When hafnium nitride (Hf$_{3}$N$_{4}$) (space group I$\bar{4}$3d) is calculated with GLLB-SC, the mean electron mass is 0.60 m_e.
When GaAl$_{2}$Sb$_{2}$As (space group Imm2) is calculated with HSE06@PBE, the calculated smallest direct gap is 1.091 eV.
When CoRhAl intermetallic (space group Pmmm) is calculated with SevenNet-0 (machine-learned potential) (remark: without LO-TO splitting), the top optical phonon is 396 cm-1.
When ordered GaSe$_{0.5}$S$_{0.5}$ (space group P$\bar{6}$m2) is calculated with PET-OMat-S+D3(BJ) (machine-learned potential), the energy of formation is -0.6 eV/atom.
When ordered Cd$_{0.5}$Zn$_{0.5}$SnO$_{3}$ (space group R3) (+2.25% uniaxial strain along [0001]) is calculated with DFT (PBEsol), the mean transverse strain is -0.480 %.
When SrAg$_{5}$ intermetallic (space group P6/mmm) is calculated with RPBE, the calculated band gap is 0.0 eV.
When Ta2O5 (phase not stated) is measured, the band gap is 4.0 eV (approximate). We ran HSE06@PBE on tantalum oxide (Ta$_{2}$O$_{5}$) (space group Pmmn) and found that its calculated band gap is 4.1 eV.
Experiment gives Li3PO4 (Pnma) a highest zone-centre phonon of 1153 cm⁻¹ (powder, infrared absorption). We ran DFT (PBEsol) on Li$_{3}$PO$_{4}$ (space group I4/mmm) (remark: without LO-TO splitting) and found that its top optical phonon is 976 cm-1.
We ran DFT (PBEsol) on gallium scandium nitride (Ga$_{5}$ScN$_{6}$) (space group Cm) and found that its density is 5.593 g/cm³, its mean distance to the nearest neighbour is 1.951 Å, its lattice constant a is 16.87 Å, its lattice constant b is 3.231 Å, its lattice constant c is 5.202 Å and its β of the conventional cell is 90.18 °.
When ordered WS$_{1.25}$Se$_{0.75}$ (space group Pm) (Pm order with 35% unlike pairs) is calculated with DFT (PBEsol) (remark: doubtful: it includes the strain energy of another functional's geometry), the energy relative to the Pm order with 45% unlike pairs is 5.509 meV/atom.
When NiAl intermetallic (space group C2/m) (+1% biaxial strain in the (010) plane) is calculated with DFT-LDA, the density of states within about 0.2 eV of the Fermi level is 0.518 states/eV per atom, the energy relative to the unstrained cell is 2.123 meV/atom and the mean in-plane stress, positive in tension is 2.787 GPa.
We ran MACE-MPA-0 (machine-learned potential) on magnesium copper oxide (Mg$_{2}$CuO$_{3}$) (space group Immm) (remark: without LO-TO splitting) and found that its top optical phonon is 793 cm-1.
When Ta$_{2}$Nb$_{2}$TiMoN$_{6}$ (space group P$\bar{6}$) is calculated with SevenNet-0 (machine-learned potential), the energy of formation is -0.9 eV/atom.
We ran DFT (PBE) on cubic Na$_{3}$SbSe$_{4}$ (+1.2% biaxial strain in the (001) plane) and found that its energy relative to the unstrained cell is 0.504 meV/atom and its mean in-plane stress, positive in tension is 0.395 GPa.
We ran DFT (PBEsol) on indium gallium aluminum antimonide (InGaAlSb$_{3}$) (space group P1) (P1 order with 56% unlike pairs) and found that its energy relative to the Cm order is 0.139 meV/atom.
We ran PET-OMAD-S (machine-learned potential) on ZrSeTe (space group P6$_{3}$mc) (remark: doubtful: it includes the strain energy of another functional's geometry) and found that its energy of formation is -1.0 eV/atom.
In the lab, Fe (Im-3m) shows a volume of 11.77 Å³/atom (300 K, diffraction). When bcc Fe (space group Im-3m) is calculated with DFT-LDA, the volume is 10 Å³/atom.
When TaCrC2 (space group R-3m) (on the lattice of TaWC2) is calculated with DFT (PBE), the density of states within about 0.2 eV of the Fermi level is 0.481 states/eV per atom, the mean Fermi velocity is 4.015 10⁵ m/s, the spin polarisation near the Fermi level is 31.02 % and the largest spin moment on one atom is 2.031 μB.
In the lab, Nb2O5 (phase not stated) shows a band gap of 3.4 eV (n-type). When niobium oxide (Nb$_{2}$O$_{5}$) (space group Cmmm) (-1% uniaxial strain along [001]) is calculated with DFT (PBEsol), the calculated band gap is 1.5 eV.
We ran PET-OMat-S (machine-learned potential) on Na$_{2}$GeWSe$_{6}$ (space group R3) (remark: without LO-TO splitting) and found that its top optical phonon is 253 cm-1.
When GdPd$_{2}$Al intermetallic (space group Pnma) is calculated with PBE+U, the lattice constant a is 7.402 Å, the lattice constant b is 7.083 Å and the lattice constant c is 5.804 Å.
When gallium niobium sulfide (GaNbS$_{4}$) (space group P$\bar{6}$m2) is calculated with DFT-LDA, the density of states within about 0.2 eV of the Fermi level is 0.999 states/eV per atom.
When vanadium indium oxide (V$_{2}$InO$_{4}$) (space group Fd$\bar{3}$m) (on the lattice of V2AlO4) is calculated with DFT-LDA, the density of states within about 0.4 eV of the Fermi level is 0.672 states/eV per atom, the spin polarisation near the Fermi level is 21.08 % and the largest spin moment on one atom is 0.691 μB.
When ordered Ta$_{0.5}$Nb$_{0.5}$P (space group R$\bar{3}$m) (on the lattice of TaNbAs2) is calculated with TPSS, the calculated band gap is 0.0 eV.